C2 Hf2 N1 Nb2 P1 (I4/mmm, no. 139) | PET-OMat-S (machine-learned potential) | atomic volume: 13.2 Å^3/atom
Al2 As1 In2 P3 (Pmm2, no. 25) | PBE+D4 | atomic volume: 23.5 Å^3/atom
Co1 F4 Li1 (P2_1/c, no. 14) | DFT-r2SCAN (remark: not the ground state) | atomic volume: 10.7 Å^3/atom [observed: volume = 10.65 Å³/atom (diffraction)]
lanthanum indium oxide (LaInO3) (R-3c, no. 167) | revPBE | atomic volume: 15.0 Å^3/atom [observed: LaInO3 (Pnma): volume = 13.97 Å³/atom (295 K, diffraction)]
Al1 In3 N4 (Pm, no. 6) | SevenNet-l3i5+D3(BJ) (machine-learned potential) | atomic volume: 14.3 Å^3/atom
Pb1 S1 Se2 Sn3 Te1 (Pmmm, no. 47) | DFT (LDA) | atomic volume: 26.4 Å^3/atom
Cd4 S1 Te3 (P-43m, no. 215) | PET-OMat-S (machine-learned potential) | atomic volume: 33.6 Å^3/atom
GeSb2SeTe3 (R3m) | DFT (LDA) | atomic volume: 27.9 Å^3/atom
S4 Se3 Te1 Zn8 (Pm, no. 6) | r2SCAN+D4 | atomic volume: 21.5 Å^3/atom
K6Au2Si5Ge3 (Pm) | DFT-PBEsol | atomic volume: 29.0 Å^3/atom
B2 MgAu (Pm-3m) | EAM (force field) | atomic volume: 19.1 Å^3/atom [observed: volume = 17.31 Å³/atom (diffraction)]
Cd1 S4 Se3 Te1 Zn7 (Pm, no. 6) | DFT-PBE | atomic volume: 23.2 Å^3/atom
Cu1 Li2 Mo2 O8 (P-1, no. 2) | DFT-r2SCAN | atomic volume: 10.7 Å^3/atom
ZrS3 (P21/m) | PBE+D3(BJ) (remark: doubtful) | atomic volume: 20.2 Å^3/atom
Li1 O2 Ti1 (I4_1/amd, no. 141) | DFT-PBEsol | atomic volume: 8.5 Å^3/atom
Al3 As1 P2 (Imm2, no. 44) | DFT-PBE | atomic volume: 21.8 Å^3/atom
zirconium monosulfide (ZrS) (P4/nmm, no. 129) | PET-OMAD-S (machine-learned potential) | atomic volume: 17.2 Å^3/atom [observed: volume = 19.88 Å³/atom (diffraction)]
Br1 Cl3 Cs6 O1 (R-3c, no. 167) | DFT-PBEsol | atomic volume: 38.2 Å^3/atom
Ge1 O4 Si1 (Cmmm, no. 65) | DFT-PBE | atomic volume: 8.9 Å^3/atom
hcp Zn (P63/mmc) | PBE+D3(BJ) | atomic volume: 14.3 Å^3/atom [observed: volume = 15.21 Å³/atom (diffraction)]
Mo1 O10 Sn2 W1 (Pm, no. 6) | DFT-PBEsol | atomic volume: 16.1 Å^3/atom
Ga1 Se1 Te1 Tl1 (Fmmm, no. 69) | DFT-PBEsol | atomic volume: 27.6 Å^3/atom
In2Al3GaN6 (Cm) | PET-OMat-S+D3(BJ) (machine-learned potential) | atomic volume: 12.2 Å^3/atom
Se1 Te5 (C2, no. 5) | r2SCAN+D3(BJ) | atomic volume: 32.9 Å^3/atom